First-principles data

PET-OMAD-S (machine-learned potential) gives MgHgS2 in Pmmn (remark: without LO-TO splitting) a maximum zone-center phonon frequency (no LO-TO splitting) of 284 1/cm.

optB88-vdW predicts that K2CuAs in No. 63 has a frequency of the highest optical mode at Γ in the computed cell of 262.7 1/cm.

HSE06 hybrid DFT gives Zr2NbMoN4 in No. 25 a mean atomic volume of 10.9 Å³ per atom.

r2SCAN meta-GGA gives Ti3Nb3Au2 in No. 155 a heat of formation of -0.31 eV/atom.

DFT-LDA gives CsNa2CuS2 in No. 139 a mean atomic volume of 25.9 Å³ per atom.

DFT-LDA gives Rh2ZnAl in No. 225 (+2% [001] uniaxial strain, lateral dimensions fixed) a density of states within about 0.2 eV of the Fermi energy of 0.280 states/eV per atom, a mean Fermi velocity ⟨vF⟩ of 7.671 10⁵ m/s, a strain energy Es of 5.430 meV/atom and an axial stress under uniaxial loading (tensile positive) of 6.499 GPa.

r2SCAN meta-GGA gives ordered W0.5Mo0.5Pt in No. 47 a compression modulus of 308 GPa.

r2SCAN meta-GGA predicts that ordered SbP0.5As1.5Al in No. 160 has a mean atomic volume of 27.6 Å³ per atom.

LAK predicts that YWO4 in Cmmm (-3% biaxial strain in the (001) plane) has a calculated band gap Eg of 0.00 eV.

r2SCAN meta-GGA gives HfMnCuRh in No. 216 a heat of formation of -0.41 eV/atom.

HSE06 hybrid DFT predicts that NiAl (nickel monoaluminide) in No. 59 has a lowest q = 0 optical phonon frequency ν_opt (minus sign if imaginary) of 97.15 1/cm.

GGA-PBEsol gives Fe3Si in Fm-3m (-3.6% uniaxial strain along [110]) a mean atomic volume of 10.4 Å³ per atom. As measured, unstrained Fe3Si (Fm-3m) has a volume of 11.34 Å³/atom (diffraction).

LAK predicts that AlIn3Sb4 in P-43m has a mean atomic volume of 35.6 Å³ per atom.

DFT-LDA gives LaZnAl3 in No. 119 a heat of formation of -0.39 eV/atom.

BEEF-vdW gives TlBiSe2 in R3m a lowest q = 0 optical phonon frequency ν_opt (minus sign if imaginary) of 36.61 1/cm.

vdW-DF3-opt2 predicts that V2Te in No. 129 has a mean atomic volume of 18.1 Å³ per atom.

mBEEF predicts that Ga2Al4N5P in No. 156 has a mean atomic volume of 12.0 Å³ per atom.

r2SCAN meta-GGA gives BeCdSe2 in No. 115 a mean atomic volume of 22.5 Å³ per atom.

rVV10+SOC predicts that VO2 in P63mc has a density of states within about 0.2 eV of the Fermi energy of 0.685 states/eV per atom, a largest single-site spin moment (m_max) of 0.972 μ_B and a largest absolute orbital contribution to an atom's magnetic moment of 0.008 μ_B.

HSE06 hybrid DFT predicts that Sc7In in Fm-3m has a density of states within about 0.2 eV of the Fermi energy of 0.570 states/eV per atom.

r2SCAN meta-GGA gives VRhGe in No. 216 a mean atomic volume of 15.9 Å³ per atom.

GGA-PBEsol gives Sr2CuAuO4 in No. 123 a stiffness matrix element C13 of 52.66 GPa, a stiffness matrix element C33 of 137.8 GPa, a stiffness matrix element C44 of 15.49 GPa, a largest single-site spin moment (m_max) of 0.051 μ_B, a Hill-averaged Poisson ratio of 0.332 and an isotropic aggregate VP of 4.356 km/s.

PET-OMat-S (machine-learned potential) predicts that NbPd2 in No. 71 (remark: without LO-TO splitting) has a maximum zone-center phonon frequency (no LO-TO splitting) of 186 1/cm.

PET-OMAD-S+D3(BJ) (machine-learned potential) predicts that ε-InSe in P-6m2 (+0.8% uniaxial strain along [0001]) (remark: without LO-TO splitting) has a maximum zone-center phonon frequency (no LO-TO splitting) of 229 1/cm. When unstrained InSe (P-6m2) is measured, the highest zone-centre phonon is 226 cm⁻¹ (Raman scattering).